{"formula": "V3CAs", "sg": "Cmcm", "xc": "r²SCAN+rVV10", "average volume per atom [Å³/atom]": 11.9, "lab value": "volume = 12.21 Å³/atom (diffraction)"}
{"formula": "V4SiSe4S4", "sg": "I-4m2", "xc": "r²SCAN+rVV10", "average volume per atom [Å³/atom]": 18.9}
{"formula": "ThPt2Zn4", "sg": "P42/mnm", "xc": "DFT (r2SCAN)", "average volume per atom [Å³/atom]": 17.3}
{"formula": "TaNb5C6", "sg": "C2/m", "xc": "DFT (r2SCAN)", "average volume per atom [Å³/atom]": 11.2}
{"formula": "MoAs2O6", "sg": "Aea2", "xc": "r²SCAN+rVV10", "average volume per atom [Å³/atom]": 14.0}
{"formula": "Sb3AsS6", "sg": "Pmc21", "xc": "vdW-DF-cx", "average volume per atom [Å³/atom]": 23.0}
{"formula": "beta-FeBiO3", "sg": "Pnma", "xc": "DFT (r2SCAN)", "average volume per atom [Å³/atom]": 11.9, "lab value": "FeBiO3 (R3c): volume = 12.46 Å³/atom (298 K, diffraction)"}
{"formula": "CsSc(SeO3)2", "sg": "Pnma", "xc": "r²SCAN+rVV10", "average volume per atom [Å³/atom]": 16.7, "lab value": "volume = 17.12 Å³/atom (298 K, diffraction)"}
{"formula": "ordered Mg0.5Zn0.5S", "sg": "Pna21", "xc": "hybrid DFT (HSE06)", "average volume per atom [Å³/atom]": 21.4}
{"formula": "MoRb2S4", "sg": "Pnma", "xc": "DFT (r2SCAN)", "average volume per atom [Å³/atom]": 30.8, "lab value": "volume = 30.18 Å³/atom (293 K, diffraction)"}
{"formula": "ZnSrPF", "sg": "P4/nmm", "xc": "r²SCAN+rVV10", "average volume per atom [Å³/atom]": 17.9, "lab value": "volume = 18.31 Å³/atom (diffraction)"}
{"formula": "Zn2OTe", "sg": "I-42d", "xc": "DFT (r2SCAN)", "average volume per atom [Å³/atom]": 18.5}
{"formula": "CuCaSi2", "sg": "P21/m", "xc": "DFT (r2SCAN)", "average volume per atom [Å³/atom]": 17.6}
{"formula": "Ga2Mn3O8", "sg": "C2/m", "xc": "HSEsol", "average volume per atom [Å³/atom]": 11.0}
{"formula": "SnGe2O6", "sg": "C2/c", "xc": "hybrid DFT (HSE06)", "average volume per atom [Å³/atom]": 13.4}
{"formula": "Rh3Ho2Si5", "sg": "Ibam", "xc": "DFT (r2SCAN)", "average volume per atom [Å³/atom]": 16.2}
{"formula": "ZnBeSi2N4", "sg": "I-4", "xc": "DFT (r2SCAN)", "average volume per atom [Å³/atom]": 9.3}
{"formula": "TlNd3Te2", "sg": "Pnma", "xc": "DFT (r2SCAN)", "average volume per atom [Å³/atom]": 32.4}
{"formula": "Ti8C3N", "sg": "P63mc", "xc": "DFT (r2SCAN)", "average volume per atom [Å³/atom]": 13.0}
{"formula": "Zr15MoO32", "sg": "P1", "xc": "DFT (r2SCAN)", "average volume per atom [Å³/atom]": 11.2}
{"formula": "NiY3Si3", "sg": "Imm2", "xc": "DFT (r2SCAN)", "average volume per atom [Å³/atom]": 20.4}
{"formula": "AlTb3C", "sg": "Pm-3m", "xc": "r²SCAN+rVV10", "average volume per atom [Å³/atom]": 23.4}
{"formula": "Nb3TiO6", "sg": "R-3", "xc": "r²SCAN+rVV10", "average volume per atom [Å³/atom]": 13.0}
{"formula": "Pt3CaBa2O6", "sg": "Fmmm", "xc": "DFT (r2SCAN)", "average volume per atom [Å³/atom]": 16.1}